Computed values

Crystal	Space group	System	Method	Remark	Result	observed
PbI2	Pnma	-	hybrid DFT (HSE06)	-	calculated band gap E<sub>g</sub> 2.96 eV	PbI2 (P-3m1): band gap 2.34 eV (298 K)
IrSbS	Pca2<sub>1</sub>	NSP calculation	DFT (r2SCAN)	-	ΔE<sub>f</sub> -0.58 eV per atom	-
BaTl<sub>2</sub>Se<sub>4</sub>	I422	element: Ba	PET-OMAD, harmonic (on a structure that the potential relaxed and DFT didn't)	-	minimum optical mode frequency at Γ from a machine-learning force field (MLFF, imaginary modes negative) 30 cm-1; highest zone-centre mode wavenumber from an ML force field neglecting LO/TO splitting 199 cm-1; lowest phonon frequency at cell-doubling wavevectors from a machine-learning potential (negative if imaginary) 20 cm-1; most negative phonon frequency (MLIP, 0 if no imaginary modes) 0 cm-1; maximum phonon frequency (machine-learning potential) 199 cm-1; average phonon frequency from a machine-learning interatomic potential 101 cm-1	-
Si<sub>6</sub>IBr<sub>2</sub>	C2/m	-	G0W0 with spin-orbit coupling	-	calculated band gap E<sub>g</sub> 1.88 eV	-
Bi<sub>2</sub>TeO<sub>6</sub>	P2<sub>1</sub>/c	-	hybrid DFT (HSE06)	-	calculated minimum direct energy gap 3.13 eV; calculated band gap including spin-orbit coupling 3.01 eV	-
CdSb<sub>2</sub>Br<sub>2</sub>	R-3m	-	r2SCAN with independent particles and rev-vdW-DF2's gap, where absorption reaches 1 per μm	-	optical absorption edge taken at α = 1 μm⁻¹ 0.71 eV	-
KLi2As	Pmmn	-	DFT (r2SCAN)	-	ρ 2.28 g/cm^3; E<sub>hull</sub> (compound itself excluded from the hull) -11 meV per atom; cohesive energy per atom 2.44 eV per atom	-
Li8GeO6	R-3	-	a calculation of effective masses (r2SCAN on HSE06's structure, without spin-orbit coupling)	-	average effective mass of holes 4.22 mₑ; electron density-of-states effective mass 0.67 mₑ; minimum directional electron effective mass 0.60 mₑ; electron effective mass in the heaviest direction 0.73 mₑ; interband spacing to the next-higher band at the electron band edge 3.34 eV; hole DOS mass 12.25 mₑ	-
NaOH·H<sub>2</sub>O	Pc	-	rev-vdW-DF2	-	volume 8.7 A^3/atom	-
Na<sub>3</sub>ScBr<sub>6</sub>	C2	-	r2SCAN+rVV10	-	net spin moment 0.00 Bohr magnetons per atom	-
AsPS<sub>3</sub>	R3m	-	r2SCAN+rVV10	-	net spin moment 0.00 Bohr magnetons per atom	-
LaC8	P6/mmm	-	PBEsol, harmonic	-	PBEsol frequency of the lowest zone-center optical mode (imaginary given as negative) 123 cm-1; GGA-PBEsol frequency of the top Gamma-point phonon excluding the LO shift 1518 cm-1; lowest cell-doubling zone-boundary phonon frequency from PBEsol (imaginary frequencies given as negative) -19 cm-1; GGA-PBEsol frequency of the leading phonon instability (negative, 0 if absent) -19 cm-1; highest phonon frequency calculated with PBEsol 1520 cm-1	-
HfAc<sub>2</sub>O<sub>5</sub>	Pnma	-	DFT (r2SCAN)	-	ρ 9.56 g/cm^3; cohesive energy per atom 7.14 eV per atom	-
BiAg<sub>2</sub>NaO<sub>4</sub>	P2/c	-	DFT (r2SCAN)	-	ρ 7.53 g/cm^3; E<sub>hull</sub> (compound itself excluded from the hull) 14 meV per atom; cohesive energy per atom 3.40 eV per atom	-
ordered Hg<sub>0.25</sub>Zn<sub>0.75</sub>Te	I-42m	temperature: 300, bands: hse06, carriers: electrons, doping: 19	strained cells' levels (r2SCAN, without spin-orbit coupling)	-	electron deformation potential 6.7 eV	-
Li<sub>2</sub>Se<sub>2</sub> (lithium diselenide)	P6<sub>3</sub>/mmc	-	r2SCAN+rVV10	-	volume 19.1 A^3/atom	-
Co<sub>4</sub>LaGe<sub>3</sub>P<sub>9</sub>	R3	-	DFT (r2SCAN)	-	net spin moment 0.00 Bohr magnetons per atom	-
GaB<sub>2</sub>P<sub>3</sub>O<sub>12</sub>	I-4	temperature: 300	Boltzmann equation in r2SCAN	-	mean κ<sub>lat</sub> at T = 300 K obtained by solving the phonon Boltzmann equation with r2SCAN force constants 7.79 W/mK; minimum over directions of the r2SCAN lattice thermal conductivity (LTC) at 300 K 4.35 W/mK; κ<sub>L</sub>,max/κ<sub>L</sub>,min (r2SCAN, 300 K) 2.2; mean relative phonon linewidth at 300 K (r2SCAN) 1.3 %; fractional contribution of intermode tunnelling to κ<sub>ph</sub> at T = 300 K from the phonon Boltzmann equation in r2SCAN 5 %	-
Cs<sub>2</sub>AgSbI<sub>6</sub> (cesium silver antimony iodide)	I4/m	-	r2SCAN+rVV10	-	electron density-of-states effective mass 0.68 mₑ; minimum directional electron effective mass 0.27 mₑ; electron effective mass in the heaviest direction 0.27 mₑ; interband spacing to the next-higher band at the electron band edge 2.18 eV; hole DOS mass 0.77 mₑ; hole effective mass in the lightest direction 0.25 mₑ	-
double perovskite barium holmium niobate	-	-	DFT (r2SCAN)	4f levels left out	calculated band gap E<sub>g</sub> 3.52 eV	-
MoFeLi<sub>3</sub>O<sub>5</sub>	P-1	-	r2SCAN+U	-	calculated band gap E<sub>g</sub> 1.50 eV	-
MoNa<sub>3</sub>O<sub>3</sub>N	Cm	-	r2SCAN+rVV10	-	volume 15.6 A^3/atom	MoNa3O3N (Pmn21): volume 15.96 Å³/atom (diffraction)
KSn2Br5	I4/mcm	-	r2SCAN+rVV10	-	ρ 4.56 g/cm^3; E<sub>hull</sub> (compound itself excluded from the hull) -15 meV per atom; cohesive energy per atom 3.05 eV per atom	-
AuI<sub>2</sub>Cl	P-42<sub>1</sub>m	-	DFT (LDA)	-	ΔE<sub>f</sub> -0.16 eV per atom	-
Pt<sub>2</sub>AgSe<sub>3</sub>	P-3m1	-	r2SCAN+rVV10	-	ΔE<sub>f</sub> -0.36 eV per atom	-
AcRbO<sub>2</sub>	P6<sub>3</sub>/mmc	-	a calculation of effective masses (r2SCAN on HSE06's structure, without spin-orbit coupling)	-	hole effective mass in the lightest direction 2.08 mₑ; hole effective mass in the heaviest direction 19.21 mₑ; energy separation to the next band at the valence band maximum 0.04 eV; minimum CB to CB+1 separation ΔE<sub>min</sub> around the CBM 0.67 eV; minimum splitting between the top two valence bands near the VBM 0.00 eV	-
Cd<sub>3</sub>AgLuSe<sub>5</sub>	P3m1	-	r2SCAN+rVV10	-	net spin moment 0.00 Bohr magnetons per atom	-
W<sub>2</sub>NbHSe<sub>6</sub>	Cm	-	optB86b-vdW	-	ΔE<sub>f</sub> -0.62 eV per atom	-
Lu<sub>2</sub>NCl<sub>2</sub>	P-3m1	-	r2SCAN+rVV10	-	minimum plasma energy over polarizations 0.57 eV; solar absorptance of a flat surface 61 %; localised surface plasmon Q factor (−ε<sub>1</sub>/ε<sub>2</sub>) for 633 nm light 0.00; reflectance at 633 nm 28 %	-
L12 Ir<sub>3</sub>Nb	-	-	DFT (PBEsol)	-	PBEsol temperature derivative of pressure at constant volume and 300 K 6.25 MPa/K; absolute value of the mean linear thermal expansion coefficient at 300 K (PBEsol) 6.1 ×10⁻⁶ K⁻¹	-
calcite calcium carbonate	-	-	HSE06, of the electrons alone, at long wavelengths	-	n<sub>max</sub> − n<sub>min</sub> 0.159; refractive index 1.587	size of the birefringence 0.172 (calcite, optically negative), refractive index 1.63 (average, white pigment)
TlRb<sub>3</sub>Cl<sub>4</sub>	R-3m	-	r2SCAN+rVV10	-	calculated minimum direct energy gap 4.35 eV	-